DFT results

PBEsol predicts that phosphorus on the oxygen site (site 3 of 3) in orthorhombic MgSeO4 in No. 62 (sublattice concentration 1/32) has a total spin moment per cell of 1 μB and a maximum spin magnetic moment on a single atom of 0.384 μB.

MACE-MPA-0 (machine-learned potential) predicts that a neutral Ir vacancy in VIrCoGa in F-43m (32-atom cell, from the pure elements) has an E_f of 1.10 eV.

r2SCAN gives X2 phase Y2SiO5 a calculated largest energy gap near the Fermi level of 5.441 eV and a calculated energy of the lowest unoccupied state relative to the highest occupied state of 5.441 eV. In experiments on it, the optical gap is 6.69 eV (8 K).

r2SCAN+rVV10 gives cobalt on the zinc site in tetragonal Cu2ZnSnS4 in No. 82 (sublattice concentration 1/4) (remark: doubtful: it includes the strain energy of another functional's geometry) a substitutional energy of 0.79 eV.

LDA predicts that aluminum on the gallium site in tetragonal Zr2InGa2 in No. 127 (sublattice concentration 1/12) has an average DOS within approximately ±0.4 eV of the Fermi level of 0.492 states/eV per atom.

HSE06 gives hexagonal Y3NiGa3Sn2 in No. 189 (remark: doubtful: it includes the strain energy of another functional's geometry) a heat of formation of -0.70 eV/atom.

vdW-DF2 gives the neutral fluorine interstitial in orthorhombic InAlPAs in No. 24 (32-atom simulation cell) a calculated largest energy gap near the Fermi level of 1.050 eV and a calculated energy of the lowest unoccupied state relative to the highest occupied state of 0.000 eV.

HSE06 predicts that the (11-20) surface of BaVF6 in R-3m (3.7 Å film) has an IP of 7.94 eV.

DD-RSH-CAM gives ruthenium on the zirconium site in monoclinic ZrO2 in No. 14 (sublattice concentration 1/8) a calculated largest energy gap near the Fermi level of 3.814 eV, a calculated energy of the lowest unoccupied state relative to the highest occupied state of 3.814 eV, a total spin moment per cell of 2 μB and a maximum spin magnetic moment on a single atom of 1.370 μB. In experiments on undoped ZrO2 (monoclinic, P21/c), the band gap is 5.83 eV (direct).

r2SCAN gives antimony on the sulfur site in tetragonal MgHgZn2S4 in No. 121 (sublattice concentration 1/16) a lattice parameter along the a axis of 5.547 angstrom, a length of lattice vector c of 11.58 angstrom, an average distance from the dopant site to its 4 nearest neighbors of 2.645 angstrom and a relative change in volume per atom of 2.267 %.

PET-OMat-S+D3(BJ) (machine-learned potential) gives a neutral cadmium monovacancy in rhombohedral CdZn3S2Se2 in No. 160 (32-atom supercell, referenced to the pure elements) an E_f of 3.35 eV.

r2SCAN predicts that cobalt on the ruthenium site in tetragonal Nb5Mn4Ru in No. 123 (sublattice concentration 1/4) has a lattice parameter along the a axis of 3.067 angstrom, a length of lattice vector c of 15.39 angstrom, an average distance from the dopant site to its 14 nearest neighbors of 2.863 angstrom and a relative change in volume per atom of -0.321 %.

r2SCAN predicts that sulfur on the nitrogen site (next to 3 Nb and 3 Ti) in trigonal ZrTiNb2N4 in No. 156 (sublattice concentration 1/16) has a lattice parameter along the a axis of 3.039 angstrom, a length of lattice vector c of 11.04 angstrom, an average distance from the dopant site to its 6 nearest neighbors of 2.358 angstrom and a relative change in volume per atom of 3.146 %.

r2SCAN gives manganese on the titanium site (site 1 of 2) in orthorhombic TaTi3C4 in No. 65 (sublattice concentration 1/12) an average DOS within approximately ±0.4 eV of the Fermi level of 0.237 states/eV per atom, a spin polarisation near the Fermi level of -2.33 %, a total spin moment per cell of 2.441 μB and a maximum spin magnetic moment on a single atom of 2.603 μB.

LDA predicts that Cs2RbMg12As9 in Cmmm (remark: doubtful: it includes the strain energy of another functional's geometry) has a CsMg4As3–RbMg4As3 mixing energy (P4/mmm endmembers as reference) of 0.636 meV/atom.

HSEsol gives ZrMnGa5 in P4/mmm an average DOS within approximately ±0.4 eV of the Fermi level of 0.313 states/eV per atom, a spin polarisation near the Fermi level of -7.32 % and a maximum spin magnetic moment on a single atom of 3.034 μB.

PBEsol predicts that monoclinic Ta5Co in No. 10 (remark: doubtful: it relaxed to a cell whose proportions differ from the given one's by over 8%) has a magnetic moment per atom of 0.09 μB/atom.

LDA predicts that the (0001) surface plane of rhombohedral Ni3Ge2 in No. 166 (12.2 Å thick film) has an average DOS within approximately ±0.2 eV of the Fermi level of 0.617 states/eV per atom.

PBEsol predicts that hexagonal WCoGe in No. 189 (remark: without LO-TO splitting) has a highest optical phonon frequency at Γ of 309 cm⁻¹.

r2SCAN gives the (110) surface plane of tetragonal MgZrNi2Bi2 in No. 122 (4.4 Å thick film) a nearest-neighbor distance averaged over all atoms of 2.508 angstrom, a slab thickness between the outermost nuclei of 2.881 angstrom and a shortest interatomic contact of 2.342 angstrom.

HSE06 gives a (10-10) film of CoNiGe (about 11 Å thick (on the ordered crystal's own axes), with Ru for the outermost Co) an average DOS within approximately ±0.2 eV of the Fermi level of 0.238 states/eV per atom, a spin polarisation near the Fermi level of -20.59 % and a maximum spin magnetic moment on a single atom of 1.678 μB.

r2SCAN+SOC predicts that a neutral W vacancy (site 3 of 3) in TaW7 in P-4m2 (32-atom cell, W-rich) (remark: doubtful: it includes the strain energy of another functional's geometry) has an E_f of 4.29 eV.

r2SCAN gives a neutral cobalt-on-tantalum antisite defect in orthorhombic TaCo2B4 in No. 71 (35-atom simulation cell) an average DOS within approximately ±0.4 eV of the Fermi level of 0.311 states/eV per atom, a spin polarisation near the Fermi level of -5.26 %, a total spin moment per cell of 2.514 μB and a maximum spin magnetic moment on a single atom of 1.722 μB.

r2SCAN gives tetragonal ScFeC2 in No. 129 an average DOS within approximately ±0.4 eV of the Fermi level of 0.369 states/eV per atom, a spin polarisation near the Fermi level of -33.94 % and a maximum spin magnetic moment on a single atom of 1.360 μB.

PBEsol gives the (110) surface plane of orthorhombic LaSO in No. 64 (10.7 Å thick film) a calculated minimum vertical band gap of 1.891 eV.

PBEsol gives TaRuCu2 in I4/mmm a C13 of 170.2 GPa, a C33 of 284.5 GPa, a C44 of 127.0 GPa, a Poisson's ratio (Hill) of 0.348, a polycrystalline longitudinal elastic wave velocity vl of 5.094 km/s and a shear sound speed (polycrystalline) of 2.460 km/s.

r2SCAN predicts that a (10-10) surface slab of Mg3La3PdIn2 (thickness t ≈ 13 Å (ordered-cell indices), Al substitution at the outermost In sites) has an E_vac − EF of 2.92 eV.

HSE06 gives N substituting for O in MnRhAsO in P4/nmm (1 in 8) an average DOS within approximately ±0.4 eV of the Fermi level of 0.147 states/eV per atom, a total spin moment per cell of 0.022 μB and a maximum spin magnetic moment on a single atom of 4.153 μB.

r2SCAN+D3(BJ) predicts that a neutral As vacancy in Cs4Au2AsBi in Amm2 (32-atom cell) (remark: doubtful) has a calculated largest energy gap near the Fermi level of 0.873 eV.

OFR2 gives a neutral cobalt-on-nickel antisite defect in orthorhombic CuCoNiS4 in No. 74 (28-atom simulation cell) an average DOS within approximately ±0.4 eV of the Fermi level of 0.430 states/eV per atom.

r2SCAN+rVV10 gives a neutral fluorine monovacancy (next to 1 Cr) in weberite-type Na2NiCrF7 (44-atom simulation cell) (remark: not the ground state) a total spin moment per cell of 21 μB and a maximum spin magnetic moment on a single atom of 3.129 μB.

PBEsol predicts that the (11-20) surface plane of hexagonal LaAuSn in No. 186 (7.1 Å thick film) has a surface energy per unit area of 1.16 J/m2.